First-principles data

cubic CdF2
functional: PBEsol
remark: without LO-TO splitting
highest optical phonon frequency at Γ: 304 cm⁻¹
experimental value: highest zone-centre phonon = 315 cm⁻¹ (300 K, Raman scattering)

InAlPAs in Pmm2, orthorhombic
functional: LDA
formation enthalpy: -0.38 eV per atom

GeH3Cl in Cmc2_1, orthorhombic, at 6 GPa
functional: GW (G₀W₀@HSE06)
calculated VBM–CBM gap: 7.14 eV

Cs2Na2OAt2 in I4/mmm, tetragonal
functional: HSE06
formation enthalpy: -1.38 eV per atom

Ca2AsF in Pmmn
functional: PBEsol
minimum optical phonon frequency ω_min at the Γ point (imaginary modes negative): 78.63 cm⁻¹

zinc blende Si0.5Ge0.5 in F-43m, cubic, +3.6% shear strain between [001] and [110]
functional: PET-MAD-S 1.6 (machine-learned potential)
remark: without LO-TO splitting
highest optical phonon frequency at Γ: 418 cm⁻¹
experimental value: Si0.5Ge0.5 (diamond-type random alloy, Fd-3m): highest zone-centre phonon = 490 cm⁻¹ (film, 300 K, Raman scattering)

Sr4PbTeSe4 in I4/m
functional: r2SCAN
atomic volume: 31.9 A^3/atom

Y2ZnNiB2N2 in P-4m2, tetragonal
functional: MACE-MPA-0 (machine-learned potential)
minimum optical phonon frequency ω_min at the Γ point (imaginary modes negative): 104.2 cm⁻¹

SnSi2 in I-4m2, tetragonal, at 6 GPa
functional: r2SCAN
volumetric change: -6.789 %

TiVN in P3m1, trigonal
functional: PBEsol
formation enthalpy: -1.25 eV per atom

Ta2Ni4Al3Ge3 in I4/mmm, tetragonal
functional: SCAN+rVV10
D(E) averaged from about 0.4 eV below to about 0.4 eV above E_F: 0.292 states/eV per atom
TaNi2Al3–TaNi2Ge3 mixing energy (P4/mmm endmembers as reference): -50.70 meV/atom

Y3Al2InN6 in C2/m, monoclinic
functional: PET-MAD-S 1.6 (machine-learned potential)
remark: without LO-TO splitting
highest optical phonon frequency at Γ: 696 cm⁻¹

Mg2SnGeAsP3 in P1, triclinic
functional: PBEsol
directionally averaged hole effective mass (harmonic mean): 0.255 m_e
G_VRH: 26.66 GPa
VRH-averaged elastic modulus E: 69.86 GPa
ω_max(Γ) of the simulation cell: 369.1 cm⁻¹
Mg2SnGeP4–Mg2SnGeAs4 mixing energy (I-4 endmembers as reference): 1.729 meV/atom
isotropic Poisson ratio (VRH): 0.310

Ba2SrMgAg2 in I4/mmm, tetragonal
functional: PBEsol
longitudinal acoustic velocity (polycrystalline average): 2.876 km/s
S-wave velocity of the polycrystalline material: 1.580 km/s
Debye temperature derived from elastic moduli: 163.7 K

LiInZrSe3 in P21/m
functional: PBEsol
minimum optical phonon frequency ω_min at the Γ point (imaginary modes negative): 36.73 cm⁻¹

TaVSn2 in Imm2, orthorhombic
functional: PET-MAD-S 1.6 (machine-learned potential)
formation enthalpy: -0.02 eV per atom

BaMgZrSe4 in P4/nbm, +2.4% biaxial strain in the (001) plane
functional: LDA
calculated minimum direct energy gap: 2.440 eV

Pd3Pt2AuIn6 in Immm, orthorhombic
functional: LDA
remark: doubtful: it includes the strain energy of another functional's geometry
formation enthalpy: -0.43 eV per atom

SrSnC in P4/nmm, tetragonal
functional: PET-OMAD-S (machine-learned potential)
remark: without LO-TO splitting
highest optical phonon frequency at Γ: 638 cm⁻¹

beta-Si3N4, +2.25% shear strain between [0001] and [11-20]
functional: HSE06
calculated minimum direct energy gap: 6.025 eV
strain energy E_s: 1.781 meV/atom
τ: 2.446 GPa
experimental value: unstrained Si3N4 (Fd-3m): band gap = 4.85 eV (powder, soft X-ray emission and absorption)

Lu2AgC in R-3m, rhombohedral
functional: PBEsol
direction-averaged ρλ: 11.77 10⁻¹⁶ Ω m²
basal-plane ρλ: 10.46 10⁻¹⁶ Ω m²
c-axis resistivity–mean free path product: 15.67 10⁻¹⁶ Ω m²
isotropic Poisson ratio (VRH): 0.295
longitudinal acoustic velocity (polycrystalline average): 3.701 km/s
S-wave velocity of the polycrystalline material: 1.994 km/s

Ag2ScGaSSe3 in P1, triclinic
functional: SG4
B_0: 35 GPa

ordered SnS0.5Se0.5 in C2/m, monoclinic
functional: AK13
remark: doubtful: the cells may differ in a second way, such as a distortion that only some of them made, so their differences needn't come from the stated change
calculated VBM–CBM gap: 0.33 eV

Ca2AlNbO6 in I4/m, tetragonal, on the lattice of Sr2AlNbO6
functional: PBEsol
calculated VBM–CBM gap: 3.28 eV

AgCuFe2O4 in P-6m2, hexagonal
functional: optB86b-vdW
D(E) averaged from about 0.2 eV below to about 0.2 eV above E_F: 0.835 states/eV per atom
spin polarization near the Fermi level: -96.84 %
largest on-site spin moment: 0.987 μB

Mo4B2SnGe in P-6m2, hexagonal
functional: PBEsol
B_0: 206 GPa

BiIn2SbTe6 in Pm, monoclinic, +3% biaxial strain in the (001) plane, other dimensions held
functional: rVV10
remark: doubtful: two programs disagree under rVV10
strain energy E_s: 14.68 meV/atom

BeZnSi2P4 in I-4, tetragonal
functional: HSE06
calculated VBM–CBM gap: 1.99 eV

HgZn2SeTe2 in Imm2, orthorhombic
functional: rSCAN
electron effective mass: 0.07 m_e

ZrTaAg in P4/nmm
functional: EAM (force field)
remark: without LO-TO splitting
highest optical phonon frequency at Γ: 175 cm⁻¹

CdHgSe2 in Cm, -0.75% biaxial strain in the (001) plane
functional: r2SCAN
atomic volume: 29.1 A^3/atom

NaAuS in Cmcm, orthorhombic
functional: r2SCAN0
calculated VBM–CBM gap: 3.90 eV